Calculated properties

According to HSE06, MgZnLa₂Al₂ [Immm] has a heat of formation of -0.34 eV per atom. At the r2SCAN level, SrLi4Ge3 [P4/mmm] shows a volume of 20.9 Å³ per atom. Measurements on Co3Sn2 (NiAs type, P63/mmc) find a formation enthalpy of -56.4 kJ/mol (298 K). According to r2SCAN, Co₃Sn₂ [P4/mmm] has a heat of formation of 0.23 eV per atom. At the PBEsol level, Pt₅GaAs [P4/mmm] shows a density of states N(E) averaged over approximately E_F ± 0.2 eV of 0.164 states/eV per atom. At the r2SCAN level, Hf₂Zr₂C₃O [R3̄m] (at 5 gigapascals) shows a volume of 12.3 Å³ per atom. At the HSE06 level, Ag4CuCl5 [R3m] (+1.6% biaxial strain in the (0001) plane) shows a theoretical band gap of 2.10 eV. According to PET-MAD-S 1.6 (machine-learned potential), Sr4Li4AsPBi2 [P-6m2] has a heat of formation of -1.07 eV per atom. According to r2SCAN, Ag₈In₃Sn [R3m] (lattice parameters set to Cu₈In₃Sn values) has a density of states N(E) averaged over approximately E_F ± 0.4 eV of 0.200 states/eV per atom. According to PBEsol, Ag₂ClI [P3m1] (uniaxial [112̄0] strain of +1.5%) has a lowest q = 0 optical phonon frequency ν_opt (minus sign if imaginary) of 15.39 cm^-1. According to PET-OMat-S (machine-learned potential), Ni₉AuSn₂ [P4/mmm] (remark: without LO-TO splitting) has an ω_max(Γ) of 249 cm^-1. At the HISS level, Pt2Mo-type VNi2 [Immm] (+3.6% biaxial strain in the (001) plane, other dimensions held) shows a density of states N(E) averaged over approximately E_F ± 0.2 eV of 0.578 states/eV per atom, an average electron speed at the Fermi level of 5.265 10⁵ m/s, a strain energy of 45.09 meV atom⁻¹ and an average in-plane stress (σ_xx + σ_yy)/2 (tensile > 0) of 16.90 GPa. At the SevenNet-l3i5+D3(BJ) (machine-learned potential) level, PdHgF₆ [R3̄] shows a bulk modulus K of 34 GPa. According to BEEF-vdW, Sc₄AsTeSeS [P2/m] has a density of states N(E) averaged over approximately E_F ± 0.4 eV of 0.513 states/eV per atom. According to SevenNet-l3i5 (machine-learned potential), Fe₃Pt₂Co₅ [P4/mmm] has a volume of 12.1 Å³ per atom. At the PBEsol+DMFT level, SnB₂VO₆ [R3̄] (uniaxial ε_[0001] = -2.4%, ε_⊥ = 0) shows a maximum dynamically screened moment of a d shell in the paramagnetic state of 0.997 μ_B and a largest unscreened (instantaneous) d-shell local moment of 1.530 μ_B. According to PET-OMat-S (machine-learned potential), CsRbZnFeH₆ [P3m1] has a volume of 15.4 Å³ per atom. According to PET-OMat-S (machine-learned potential), CaCd₅Se₆ [C2/m] has a bulk modulus K of 53 GPa. In experiments on MoCl3 (C2/c) at ambient pressure, the volume is 22.32 Å³/atom (diffraction). At the LDA level, MoCl₃ [Pm3̄m] (at 1.5 gigapascals) shows a volume of 25.2 Å³ per atom. According to MS1, Pt₆Te₅S [R32] (lattice parameters set to Pd₆Te₅S values) has a density of states N(E) averaged over approximately E_F ± 0.4 eV of 0.523 states/eV per atom. At the RPA@PBEsol level, full-Heusler TiFe₂Si (remark: doubtful: it includes the strain energy of another functional's geometry) shows a heat of formation of -0.60 eV per atom. Experimentally, ZnS (F-43m) has a formation enthalpy of -203 kJ/mol (zinc blende, 298 K). According to TM, cubic ZnS has a heat of formation of -0.78 eV per atom. According to QSGW, GeSiO₄ [I4₁md] (under biaxial strain of +1.5% in the (001) plane) has a theoretical minimum direct band gap of 6.996 eV. At the MS-B86bl level, Lu₃SiN [Cmcm] (remark: doubtful: it includes the strain energy of another functional's geometry) shows a heat of formation of -0.93 eV per atom. At the PBEsol level, a sheet of TiS2 shows a lowest q = 0 optical phonon frequency ν_opt (minus sign if imaginary) of 154.7 cm^-1. At the PBEsol level, La3Mg5ScGa6 [F222] shows a density of states N(E) averaged over approximately E_F ± 0.4 eV of 0.565 states/eV per atom. According to optB88-vdW, Ta₃NbW₂Ag₂ [Pmm2] (at 3 gigapascals) has a density of states N(E) averaged over approximately E_F ± 0.2 eV of 0.840 states/eV per atom. At the PBEsol level, TaNbMo₁₂ [R3̄] (under biaxial strain of +0.75% in the (0001) plane) shows a density of states N(E) averaged over approximately E_F ± 0.4 eV of 0.562 states/eV per atom, a strain energy of 2.301 meV atom⁻¹ and an average in-plane stress (σ_xx + σ_yy)/2 (tensile > 0) of 3.053 GPa. According to AM05, AuCu [Pm3̄m] (under biaxial strain of +1.2% in the (001) plane) has a density of states N(E) averaged over approximately E_F ± 0.2 eV of 0.294 states/eV per atom, an average electron speed at the Fermi level of 11.09 10⁵ m/s and an average in-plane stress (σ_xx + σ_yy)/2 (tensile > 0) of 0.336 GPa. According to rVV10, RnF₃ [P2₁/c] has a lowest q = 0 optical phonon frequency ν_opt (minus sign if imaginary) of 31.36 cm^-1. According to MACE-MPA-0 (machine-learned potential), Mn₂FePtPd₂ [P4mm] (uniaxial [110] strain of +1.5%) (remark: not the ground state) has a volume of 14.9 Å³ per atom. According to r2SCAN, Sr₃Au₆Zn₃AlGa₂ [F222] (under biaxial strain of -1.5% in the (010) plane) has a density of states N(E) averaged over approximately E_F ± 0.4 eV of 0.434 states/eV per atom. In experiments on BaSe (NaCl structure, Fm-3m), the smallest direct gap is 3.66 eV (2 K, at X). According to evGW0@r2SCAN, BaSe [P6₃/mmc] has a theoretical minimum direct band gap of 3.397 eV.